DFT results

With r²SCAN+D3(BJ), we obtain for BiF4Fr2H2K [I4/mmm] (remark: without LO-TO splitting) a maximum zone-center phonon frequency (no LO-TO splitting) of 1285 cm^-1.
Calculations on B2IrRhSr [I-4m2] with HSE06 (remark: without LO-TO splitting) yield a maximum zone-center phonon frequency (no LO-TO splitting) of 571 cm^-1.
Calculations on F6SSr [C2] with PBEsol (remark: without LO-TO splitting) yield a maximum zone-center phonon frequency (no LO-TO splitting) of 749 cm^-1.
With HSE06, we obtain for Pd2Ta [Immm] (ε_biax = +2.4% in the (001) plane) (remark: without LO-TO splitting) a maximum zone-center phonon frequency (no LO-TO splitting) of 211 cm^-1.
Calculations on Al2Ga3InN6 [P-4m2] with r2SCAN (remark: without LO-TO splitting) yield a maximum zone-center phonon frequency (no LO-TO splitting) of 792 cm^-1.
With HISS, we obtain for CoTi2 [I4/mmm] (at 4 GPa) (remark: without LO-TO splitting) a maximum zone-center phonon frequency (no LO-TO splitting) of 359 cm^-1.
With r2SCAN, we obtain for beta-AgMgSb (ε_biax = +1.5% in the (100) plane) (remark: without LO-TO splitting) a maximum zone-center phonon frequency (no LO-TO splitting) of 194 cm^-1.
With HSE12s+SOC, we obtain for BiNbO4 [P2/c] (remark: without LO-TO splitting) a maximum zone-center phonon frequency (no LO-TO splitting) of 774 cm^-1. In the lab, BiNbO4 (Pnna) shows a highest zone-centre phonon of 894 cm⁻¹ (powder, Raman scattering at room temperature).
With r2SCAN, we obtain for Mg2Nb2S7 [C2/m] (remark: without LO-TO splitting) a maximum zone-center phonon frequency (no LO-TO splitting) of 449 cm^-1.
With PET-OMAD-S (machine-learned potential), we obtain for Ga4NP3 [R3m] (remark: without LO-TO splitting) a maximum zone-center phonon frequency (no LO-TO splitting) of 568 cm^-1.
Calculations on Al2GaInP4 [I-4] with r2SCAN (remark: without LO-TO splitting) yield a maximum zone-center phonon frequency (no LO-TO splitting) of 448 cm^-1.
Calculations on ordered BCl0.5Br2.5 [Pm] (at 4 GPa) with PET-MAD-S 1.6+D3(BJ) (machine-learned potential) (remark: without LO-TO splitting) yield a maximum zone-center phonon frequency (no LO-TO splitting) of 890 cm^-1.